Within DFT (r2SCAN), Mn2RuC6N6 (space group P-31m) (remark: not the ground state; without LO-TO splitting) is found to have a highest optical phonon frequency at Γ of 2146 cm^-1.
Cu2MnGeSe4 (space group I-42m) was studied in DFT (PBEsol), where its magnetic moment per atom equals 0.59 μB per atom.
Within DFT (LDA), AlSBr (space group Pmn2_1) is found to have a V/N of 24.1 Å³/atom.
Within DFT (LDA), YAgS2 (space group C2/m) is found to have a formation enthalpy of -1.48 eV atom⁻¹.
Within rev-vdW-DF2, AuPS2 (space group Pm) is found to have an effective mass of electrons of 0.35 m₀.
Within rVV10, NiCoS2 (space group P-4m2) (remark: not the ground state) is found to have an elastic stiffness constant C33 of 24.97 GPa, an elastic stiffness constant C44 of 10.34 GPa and a largest local spin magnetic moment μ_spin of 0.698 μB.
Within DFT (r2SCAN), VTi2SiC4 (space group P3m1) is found to have a formation enthalpy of -0.22 eV atom⁻¹.
rutile HfO2 (space group P4_2/mnm) (under biaxial strain of -1% in the (001) plane) was studied in DFT (r2SCAN), where its strain energy per atom equals 3.293 meV atom⁻¹ and its mean biaxial stress (tension positive) equals -4.083 GPa.
antiperovskite Co3MgC was studied in DFT (LDA), where its mean density of states in a window of roughly ±0.2 eV centred on E_F equals 0.884 states/eV per atom, its spin polarisation of the electronic states near the Fermi level equals -31.48 % and its largest local spin magnetic moment μ_spin equals 0.310 μB.
Mg3TaNb2Pt6 (space group Cmmm) was studied in MS-PBEl, where its V/N equals 15.7 Å³/atom.
Ba2SrLu4O9 (space group R3) was studied in hybrid DFT (HSE06), where its calculated band-gap energy equals 5.08 eV.
hexagonal BN was studied in rev-vdW-DF2 (remark: without LO-TO splitting), where its highest optical phonon frequency at Γ equals 1339 cm^-1. In experiments on it, the highest zone-centre phonon is 1366 cm⁻¹ (hexagonal, AA' stacking, Raman spectroscopy).
TaIrSi (space group F-43m) was studied in PBEsol on HSE06 bands + SOC, where its one-third of the trace of the electron mobility tensor at 300 K equals 599.6 cm²/(V s), its electron mobility μ_e in the loading direction at T = 300 K equals 599.6 cm²/(V s), its average electron mobility perpendicular to the stress at 300 K equals 599.6 cm²/(V s), its directionally averaged hole mobility at 300 K equals 103.1 cm²/(V s), its μ_p (∥ stress, 300 K) equals 103.1 cm²/(V s) and its 300 K mobility of holes averaged over directions perpendicular to the stress equals 103.1 cm²/(V s).
Within rVV10, ZrSn2S6 (space group C2/m) is found to have a lattice parameter along the a axis of 13.28 Å, a b-axis length of 3.719 Å, a cell length c of 8.859 Å, a theoretical density of 4.066 g/cm^3, a ⟨d_NN⟩ of 2.601 Å and a β angle of the conventional unit cell of 103.5 deg.
Within PET-OMat-S+D3(BJ) (machine-learned potential), In2Al2NAs3 (space group Cm) is found to have a V/N of 21.6 Å³/atom.
Within WC, LiAlI4 (space group I-4) is found to have a V/N of 39.9 Å³/atom.
Within DFT (r2SCAN), CdHgS2 (space group P3m1) (1:1 superlattice) is found to have a highest Γ-point phonon frequency of the simulation cell of 289.6 cm^-1.
Within PET-OMAD-S (machine-learned potential), LaCu3B (space group Pm-3m) is found to have a formation enthalpy of 0.08 eV atom⁻¹.
Tl2HgSiSe4 (space group I-42m) (+1.2% [110]/[001] shear strain) was studied in DFT (PBEsol), where its calculated band-gap energy equals 0.64 eV.
Within hybrid DFT (HSE06), RuTe2 (space group Pa-3) (at p = 1 GPa) is found to have a calculated minimum direct band gap of 1.015 eV.
La5YAu4Ag2 (space group I4mm) was studied in hybrid DFT (HSE06), where its V/N equals 26.8 Å³/atom.
Sr2La2O2Te3 (space group C2/m) was studied in HISS, where its V/N equals 29.8 Å³/atom.
Zn2GaPN4 (space group I-4) was studied in PET-MAD-S 1.6 (machine-learned potential), where its V/N equals 10.6 Å³/atom.
CsRb2Au3As2 (space group R-3m) was studied in SCAN, where its harmonic mean of the directional hole effective masses equals 0.567 m₀.
Cs3PS3 (space group R3m) was studied in MACE-MPA-0 (machine-learned potential), where its elastic stiffness constant C44 equals 3.78 GPa, its Poisson's ratio (Hill) equals 0.360, its polycrystalline longitudinal sound velocity equals 2.444 km s⁻¹, its polycrystalline transverse sound velocity equals 1.144 km s⁻¹ and its Θ_D (elastic) equals 116.2 K.
InGa2AlSb4 (space group R3m) was studied in SevenNet-0 (machine-learned potential), where its V/N equals 31.7 Å³/atom.
Nb2Cr3Mo (space group R-3m) (under biaxial strain of -0.5% in the (0001) plane) was studied in PET-OMat-S (machine-learned potential), where its strain energy per atom equals 0.607 meV atom⁻¹ and its mean biaxial stress (tension positive) equals -1.303 GPa.
Within DFT (r2SCAN), Mg2CdZnO4 (space group P-4m2) (under biaxial strain of +1% in the (001) plane) is found to have a lattice parameter along the a axis of 3.341 Å, a cell length c of 9.243 Å, a theoretical density of 4.673 g/cm^3, a ⟨d_NN⟩ of 2.005 Å, a minimum first-shell coordination distance d_min of Zn of 1.991 Å and a first-shell Zn bond distance (max.) of 1.991 Å.
Within DFT (PBEsol), SrSnSe2 (space group Cm) is found to have a calculated minimum direct band gap of 0.259 eV.
SiGeO4 (space group I-4) was studied in PET-OMAD-S+D3(BJ) (machine-learned potential), where its ΔE_mix vs. I-42d SiO2 and I-42d GeO2 equals 10.62 meV atom⁻¹.
Within hybrid DFT (HSE06), CdZn3Se3Te (space group Cm) (+1.5% uniaxial deformation along [001]) (remark: without LO-TO splitting) is found to have a highest optical phonon frequency at Γ of 197 cm^-1.
Within DFT (LDA), Hg4Cu (space group I4/mmm) is found to have a V/N of 19.5 Å³/atom.